{"compound": "ordered Cd₀.₅Zn₀.₅Se", "space_group": "P3m1, No. 156", "method": "PET-OMAD-S+D3(BJ) (machine-learned potential)", "GH [GPa]": 18.70, "isotropic Young's modulus in the Voigt–Reuss–Hill (VRH) scheme [GPa]": 50.83, "c11 [GPa]": 82.51, "c12 [GPa]": 48.12, "c13 [GPa]": 43.40, "c33 [GPa]": 107.5}
{"compound": "praseodymium manganese nickel oxide Pr₂MnNiO₆", "space_group": "P2₁/c, No. 14", "method": "PBE+U", "formation energy from the elements [eV per atom]": -2.78}
{"compound": "ordered Mg₀.₅Cd₀.₅S", "space_group": "R3̄m, No. 166", "system": "(0001) biaxial strain, ε = -1.5%", "method": "DFT (PBEsol)", "average electron effective mass [mₑ]": 0.28}
{"compound": "Ir", "method": "DFT (PBE)", "atomic volume [A^3/atom]": 14.5, "lab value": "volume 14.15 Å³/atom (diffraction)"}
{"compound": "InAlPAs", "space_group": "Pmm2, No. 25", "method": "DFT (PBEsol)", "lowest q = 0 optical phonon frequency ν_opt (minus sign if imaginary) [cm⁻¹]": 76.87}
{"compound": "NbN", "space_group": "Fm-3m", "system": "at 9 GPa", "method": "DFT (PBE)", "bulk modulus B [GPa]": 349, "lab value": "NbN (Fm-3m): bulk modulus 319 GPa (on a polycrystal)"}
{"compound": "BaAlPO₃F₂", "space_group": "P6̄2c, No. 190", "method": "DFT (PBEsol)", "atomic volume [A^3/atom]": 14.2}
{"compound": "TaTi2RuO8", "space_group": "Pmmm", "method": "SCAN", "remark": "doubtful: it includes the strain energy of another functional's geometry", "formation energy from the elements [eV per atom]": -2.75}